PBEsol run on L10 CoPt, uniaxially strained by -2.4% along [110] finished: volume = 12.9 Å³ per atom [observed: unstrained CoPt (P4/mmm): volume 13.34 Å³/atom (diffraction)]
PET-OMAD-S (machine-learned potential) run on C₂Hf₂Ta (space group R3̄m, #166) finished: volume = 13.9 Å³ per atom
r2SCAN run on InSi₂Zr (space group P4/mmm, #123) finished: volume = 18.3 Å³ per atom
PBEsol run on Co₃PtSr₂ (space group R3̄m, #166) finished: volume = 17.2 Å³ per atom
PBEsol run on AuCuSc2O4 (space group P-6m2), at 4 GPa finished: volume = 12.7 Å³ per atom
B3PW91 run on BrCl₅GeRb₂ (space group I4mm, #107) finished: volume = 31.0 Å³ per atom
PBEsol run on Ga3Al2N5 (space group Imm2) finished: volume = 11.0 Å³ per atom
GAM run on Cs2CdZnF6 (space group Fm-3m) finished: volume = 17.5 Å³ per atom
vdW-DF-cx run on HgMgP₄Sn₂ (space group I4̄, #82) finished: volume = 25.5 Å³ per atom
optB88-vdW run on Na₂S₄SnZn (space group I4̄2m, #121) finished: volume = 25.0 Å³ per atom
MACE-MPA-0 (machine-learned potential) run on zircon-type scandium vanadate (space group I4₁/amd, #141) finished: volume = 12.3 Å³ per atom [observed: volume 11.72 Å³/atom (diffraction)]
r2SCAN run on ordered MgSb₁.₅As₀.₅ (space group C2, #5) finished: volume = 29.3 Å³ per atom
LDA run on GeSiC (space group P3m1) finished: volume = 13.5 Å³ per atom
rVV10 run on PbS₂Se₂Ti (space group P3m1, #156) finished: volume = 23.9 Å³ per atom
r2SCAN run on ordered PbGe₁.₅Si₁.₅ (space group Amm2, #38) finished: volume = 25.7 Å³ per atom
PET-OMAD-S (machine-learned potential) run on N₆NbTa₃V₂ (space group P6̄, #174) finished: volume = 10.5 Å³ per atom